Within DFT-r2SCAN, the (11-20) surface of LaZnSi [P63/mmc] (8.3 Å film) is found to have a density of states within about 0.2 eV of the Fermi level of 0.629 states/eV per atom.
Within r2SCAN+D4, a neutral O interstitial in HgMgSe2 [Pmn2_1] (32-site supercell, all Δμ = 0 relative to the elemental phases) is found to have a formation energy of -0.9 eV.
Within PET-OMat-S (machine-learned potential), Zn4RhCo7B4 [P1] is found to have a volume of 10 Å³ per atom.
A neutral Ni self-interstitial in Al5NiPt3 [P3m1] (simulation box of 36 atoms) was studied in DFT-r2SCAN, where its largest shift of a host atom equals 0.088 Å.
Within HSE06+D3(BJ), Sn substituting for Bi in BiSeI [P21/m] (25% Sn) is found to have a calculated widest gap near the Fermi level of 0.903 eV and a calculated gap between filled and empty levels of 0.000 eV. When undoped BiSeI (Pnma) is measured, the band gap is 1.29 eV (powder, diffuse reflectance).
GaInS2 [C2/c] was studied in r2SCAN+SOC, where its formation energy equals -0.7 eV per atom.
Hf2InC [R3m] was studied in DFT-r2SCAN, where its density of states within about 0.4 eV of the Fermi level equals 0.271 states/eV per atom.
Within PET-MAD-S 1.6 (machine-learned potential), Au3Mg4As [R-3m] is found to have a formation energy of -0.5 eV per atom.
Within DFT-HSE06, a neutral Al antisite on the Pt site in AlCuPtTi [F-43m] (32-site supercell, all Δμ = 0 relative to the elemental phases) (remark: doubtful: it includes the strain energy of another functional's geometry) is found to have a formation energy of 3.0 eV.
Within DFT-HSE06, a SnPd2P(001) slab [Pnma] (13.6 Å slab) (remark: doubtful: it includes the strain energy of another functional's geometry) is found to have a surface energy of 1.3 J/m².
Within mBEEF, W3Ta4 [R-3m] is found to have a density of states within about 0.4 eV of the Fermi level of 0.837 states/eV per atom.
Within DFT-r2SCAN, an AgHfSc(001) slab [Pnma] (12.1 Å slab) is found to have a surface energy of 2.2 J/m².
Na substituting for Hf (site 3 of 3) in Ti2Hf5C7 [P-1] (substituted fraction x = 1/10) was studied in DFT-PBEsol, where its substitution energy equals 7.3 eV.
Zn substituting for In in InLiSi2O6 clinopyroxene (substituted fraction x = 1/4) was studied in DFT-r2SCAN, where its net spin moment of the cell equals 1 μB and its largest spin moment on one atom equals 0.239 μB.
Within optB88-vdW, a free-standing 2D crystal of CrAg2Br6 [R-3] (thickness 1 layer) (remark: doubtful) is found to have a formation energy of -0.8 eV per atom.
Within DFT-PBEsol, Ni5S5O3 [Cm] is found to have a density of states within about 0.4 eV of the Fermi level of 0.603 states/eV per atom.
a Cu2ScCaGe2(11-20) slab [P-3m1] (4.2 Å slab) was studied in DFT-HSE06, where its density of states within about 0.2 eV of the Fermi level equals 0.392 states/eV per atom.
Within vdW-DF-cx, an AgCo2Ir(11-20) slab [R-3m] (6.6 Å slab) is found to have a calculated band gap of 0.0 eV.
Within DFT-r2SCAN, Hg substituting for Al (6-fold site) in Al7Mg2Ca3 [C2/m] (substituted fraction x = 1/21) is found to have a substitution energy of 0.0 eV.
Rb5TlCl2Br4 [Cm] was studied in DFT-PBEsol, where its calculated band gap equals 3.8 eV.
Within DFT-HSE06, a Ga5NiPdSr(100) slab [Imm2] (10.0 Å slab) is found to have a calculated band gap of 0.0 eV.
Nb5Ta3Sc [Imm2] was studied in PET-OMAD-S (machine-learned potential), where its transverse speed of sound in a polycrystal equals 1.282 km/s and its elastic Debye temperature equals 165.6 K.
Within DFT-HSE06, a neutral Mo vacancy in NbW3Mo2 [P4/mmm] (24-atom cell) is found to have a density of states within about 0.4 eV of the Fermi level of 0.453 states/eV per atom.
A neutral vanadium antisite on the Ti site (4-fold site) in VTi2C2 [C2/m] (30-site supercell, all Δμ = 0 relative to the elemental phases) was studied in DFT-r2SCAN, where its formation energy equals 0.5 eV.